Computed values

At the PET-MAD-S 1.6 (machine-learned potential) level, RaSr2RhO5 (Immm) shows a lowest optical phonon at the zone centre (negative if imaginary) of -161.7 cm⁻¹.
At the DFT-PBEsol level, yttrium disulfide (C2/m) shows a hole mass (harmonic mean over directions) of 1.066 m_e, a shear modulus (Hill average) of 30.34 GPa, a Young's modulus (Hill average) of 80.45 GPa, a Poisson's ratio (Hill average) of 0.326 and a longitudinal speed of sound in a polycrystal of 5.540 km/s.
At the PET-OMAD-S (machine-learned potential) level, Mg4CuGa (I422) shows an energy of formation of -0.12 eV per atom.
At the PBEsol+SOC level, TaWCo4 (P-3m1) shows a calculated band gap of 0.00 eV.
According to DFT-PBEsol, Mg2ZnS2Se (I4mm) has a mean electron mass of 0.39 electron masses.
At the HSEsol level, CeBiTe (P4/nmm) ((100) in-plane biaxial strain of -4.5%) shows a net moment of 0.34 μB per atom.
At the DFT-r2SCAN level, Hg2ZnTe3 (P-3m1) shows a lattice constant a of 4.212 Å, a lattice constant c of 10.41 Å, a density of 8.814 g/cm³ and a mean distance to the nearest neighbour of 2.951 Å.
At the DFT-HSE06 level, Ga2Al4P5As (P3m1) ((0001) in-plane biaxial strain of -3%) shows a calculated band gap of 1.65 eV.
At the DFT-r2SCAN level, Cu4ZnPb (P-1) (using the Cu4ZnGe cell parameters) shows a mean distance to the nearest neighbour of 2.459 Å and a mean distance from the Pb site to its 12 nearest neighbours of 2.692 Å.
At the r2SCAN+rVV10 level, Al3B5N5As3 (P3m1) shows a density of states within about 0.4 eV of the Fermi level of 0.271 states/eV per atom.
According to DFT-PBEsol, HgCoC4N4Se4 (I-4) ((001) in-plane biaxial strain of +0.8%) (remark: doubtful: it relaxed to a cell whose proportions differ from the given one's by over 8%) has a net moment of 0.21 μB per atom.
At the r2SCAN+D3(BJ) level, C2H6Br2SSe (P21/c) (remark: without LO-TO splitting) shows a top optical phonon of 3177 cm⁻¹.
According to LDA+U, SrSnTi2O6 (R3) (using the SrSnHf2O6 cell parameters) (remark: doubtful) has a mean electron mass of 4.29 electron masses.
According to SevenNet-l3i5 (machine-learned potential), tetragonal yttrium niobate (pressurized to 4 GPa) has a volume of 12.5 Å³ per atom. As measured, YNbO4 (C2/c) at ambient pressure has a volume of 12.22 Å³/atom (diffraction).
At the PET-OMAD-S (machine-learned potential) level, TiMoRuIr5 (Pmm2) shows a shear modulus (Hill average) of 195.5 GPa, a Young's modulus (Hill average) of 484.6 GPa, a Poisson's ratio (Hill average) of 0.239, a longitudinal speed of sound in a polycrystal of 5.662 km/s, a transverse speed of sound in a polycrystal of 3.315 km/s and an elastic Debye temperature of 453.3 K.
At the DFT-PBEsol level, Sr2PdO3 (Immm) shows an energy of formation of -2.11 eV per atom.
At the DFT-PBEsol level, ScZrP2 (Fd-3m) shows a density of states within about 0.4 eV of the Fermi level of 0.354 states/eV per atom and an energy relative to the R-3m order of -0.014 meV/atom.
At the DFT-PBEsol level, MnAc2O4 (I4/mmm) shows an elastic constant C13 of 105.5 GPa, an elastic constant C33 of 230.0 GPa, an elastic constant C44 of 56.80 GPa, a largest spin moment on one atom of 3.256 μB, a Poisson's ratio (Hill average) of 0.298 and a longitudinal speed of sound in a polycrystal of 4.807 km/s.
At the DFT-r2SCAN level, La2Hf2O5Se2 (I4/mmm) ((001) in-plane biaxial strain of +1.5%) shows a calculated smallest direct gap of 2.408 eV.
At the DFT (LDA) level, CrAl2 (P6/mmm) shows a density of states within about 0.2 eV of the Fermi level of 0.713 states/eV per atom.
At the MACE-MPA-0 (machine-learned potential) level, MnFeCo3Ni3 (Cccm) shows a volume of 11.3 Å³ per atom.
According to SCAN+rVV10, Hg2Mg3S4Se (R3m) (+1.5% shear deformation between [11-20] and [0001]) has a mean electron mass of 0.14 electron masses.
At the PET-OMat-S (machine-learned potential) level, Ta3CoAu2Zn6 (Cmmm) (remark: not the ground state) shows a bulk modulus of 135 GPa.
At the DFT-r2SCAN level, nickel germanide (P213) (under uniaxial strain of -1% in the [111] direction) shows an energy relative to the unstrained cell of 0.616 meV/atom and a uniaxial stress, positive in tension of -1.454 GPa.
According to rVV10, C2H8ClNOGe (P-1) (pressurized to 3 GPa) has a hole mass (harmonic mean over directions) of 2.226 m_e.
At the DFT-r2SCAN level, NaSr3Ta2O9 (P-3m1) shows a density of 6.417 g/cm³, a mean distance to the nearest neighbour of 2.144 Å, a lattice constant a of 5.750 Å, a lattice constant c of 7.156 Å and a mean distance from the Sr site to its 12 nearest neighbours of 2.894 Å.
According to DFT-r2SCAN, Lu (P63/mmc) has a lattice constant a of 3.505 Å, a lattice constant c of 5.451 Å, a density of 10.02 g/cm³, a mean distance to the nearest neighbour of 3.394 Å, a shortest distance from Lu to its first shell of neighbours of 3.394 Å and a longest distance from Lu to its first shell of neighbours of 3.505 Å. Experimentally, it has a = 3.5, c = 5.55 Å (cph) and a density of 9.84 g/cm³ (α, hcp, 293 K).
At the DFT-r2SCAN level, LiCr2IO6 (R3) shows a calculated smallest direct gap of 2.130 eV.
According to DFT-PBEsol, PbGe2F6 (C2/m) has a mean electron mass of 0.75 electron masses.
At the vdW-DF-cx level, C6N6S3 (P21) shows a calculated smallest direct gap of 1.469 eV.
According to PET-MAD-S 1.6 (machine-learned potential), HfZn3Ga3 (R-3m) has a lowest optical phonon at the zone centre (negative if imaginary) of 25.28 cm⁻¹.
According to WC, grattarolaite (Fe3PO7) (remark: not the ground state) has a net moment of 1.36 μB per atom.